* trigonal BaSi2 in P-3m1: MACE-MPA-0 (machine-learned potential) formation energy from the elements -0.34 eV atom⁻¹; vs experiment: BaSi2 (Pnma): formation enthalpy -140 kJ/mol (powder, Knudsen effusion vapour pressures)
* HfSiC2 in P3m1, P3m1 order with 38% unlike pairs: DFT (PBEsol) (remark: doubtful: it includes the strain energy of another functional's geometry) formation energy from the elements -0.08 eV atom⁻¹
* zinc metastannate in C2/m: SevenNet-0 (machine-learned potential) formation energy from the elements -1.56 eV atom⁻¹
* MgCu2 in I4/mmm: vdW-DF-C09 formation energy from the elements -0.02 eV atom⁻¹; vs experiment: MgCu2 (Fd-3m): formation enthalpy -33.55 kJ/mol (calorimetry)
* LiMgH2 in P4/mmm: DFT (PBEsol) formation energy from the elements -0.04 eV atom⁻¹
* FeRhAsBi in P3m1: PET-OMat-S (machine-learned potential) (remark: not the ground state) formation energy from the elements 0.03 eV atom⁻¹
* PdHgO2 in P2_1/c: DFT (PBEsol) formation energy from the elements -0.46 eV atom⁻¹
* In5AlAs6 in Cm: r2SCAN+D4 (remark: doubtful: it includes the strain energy of another functional's geometry) formation energy from the elements -0.41 eV atom⁻¹
* Ti4CN3 in Pmmm: MACE-MPA-0 (machine-learned potential) formation energy from the elements -1.58 eV atom⁻¹
* Ag2InSb in Pmma: r2SCAN+rVV10 (remark: doubtful: it includes the strain energy of another functional's geometry) formation energy from the elements 0.06 eV atom⁻¹
* BaSr2CrO5 in I4/mcm: PBE+U formation energy from the elements -2.84 eV atom⁻¹
* ordered Ga0.75Al0.25As in Pc: PW91 (remark: doubtful: it includes the strain energy of another functional's geometry) formation energy from the elements -0.40 eV atom⁻¹